DFT results

Compound; Symmetry; System; measured; Method; Remark; Result
SnS; P4/nmm, no. 129; -; SnS (Pnma): volume 24.31 Å³/atom (diffraction); rev-vdW-DF2; -; average volume per atom 25.2 Å³ per atom
FeCoB2; P21/m, no. 11; +0.75% strain applied along the [010] axis; -; PBE; -; "maximum first-shell B–neighbour separation r_max 1.827 angstrom; mean transverse strain ε_trans -0.278 %"
GeSe; -; 2D slab, biaxial in-plane strain ε = +6%; -; PBE; -; electron affinity 3.76 eV
GaTe; -; 2D slab; -; HSE06; -; electron affinity 3.38 eV
hexagonal CdSe; -; +2% strain applied along the [0001] axis; -; PBEsol; -; "strain-induced change in total energy 2.005 meV atom⁻¹; σ (uniaxial, tension positive) 1.227 GPa"
SnGe4Si; P3m1, no. 156; -1.5% (11-20) biaxial strain; -; GFN1-xTB (tight binding); -; average volume per atom 24.7 Å³ per atom
ordered Cd0.5Zn0.5Cl2; -; 2D slab; -; PBE; -; ionization potential 7.88 eV
Bi2SbS3; P3m1, no. 156; -; -; HSEsol; -; computed band gap 0.00 eV
BiSb5Se9; -; sheet, +1.6% uniaxial strain in its plane, at right angles to a shortest lattice vector; -; HSE06@PBE; -; electron affinity 4.74 eV
ordered Cd0.5Zn0.5S; P3m1, no. 156; +1% (0001) biaxial strain; -; PBEsol; -; "lattice parameter a 3.977 angstrom; unit-cell parameter c 12.96 angstrom; ρ 4.524 g/cm3; mean distance to the closest neighbouring atom 2.395 angstrom; shortest S–X distance (X in the first shell) 2.318 angstrom; maximum first-shell S–neighbour separation r_max 2.518 angstrom"
In7P4As3; R3m; -; -; GFN1-xTB (tight binding); -; "Hill shear modulus 19.96 GPa; aggregate Young's modulus Y (VRH) 53.99 GPa; C11 91.94 GPa; C12 48.17 GPa; C13 42.77 GPa; C33 97.21 GPa"
ordered Sn0.25Si0.625Ge0.125; P3m1, no. 156; -1% strain applied along the [11-20] axis; -; r²SCAN; -; "lattice parameter a 4.055 angstrom; unit-cell parameter c 13.40 angstrom; ρ 3.946 g/cm3; mean distance to the closest neighbouring atom 2.446 angstrom; shortest Si–X distance (X in the first shell) 2.381 angstrom; maximum first-shell Si–neighbour separation r_max 2.599 angstrom"
ordered InP0.6Sb0.4; Cm, no. 8; +2.4% (001) biaxial strain; -; r2SCAN+rVV10; -; computed direct band gap 0.221 eV
AuLi2F3; I4/mmm, no. 139; -; -; PBEsol; -; N(E) within ~0.2 eV of EF 0.123 states/eV per atom
ordered CdSe0.5Te0.5; R3m, no. 160; +1.2% (0001) biaxial strain; -; PBE; without LO-TO splitting; top zone-centre optical mode 162 1/cm
FeSeS; Pmn21; -2.4% biaxial strain in the (100) plane; -; PBEsol; -; lowest zone-centre optic mode frequency (negative when imaginary) 169.4 1/cm